Li2TeS3 in No. 14 was studied in rMS-RPBEl (remark: doubtful: the result may owe much to the strain of another method's geometry), where its calculated smallest direct gap equals 0.848 eV. Experimentally, it has a band gap of 1.95 eV (powder, diffuse reflectance). cesium rubidium telluride (CsRbTe3) in No. 36 was studied in TASK, where its calculated smallest direct gap equals 1.348 eV.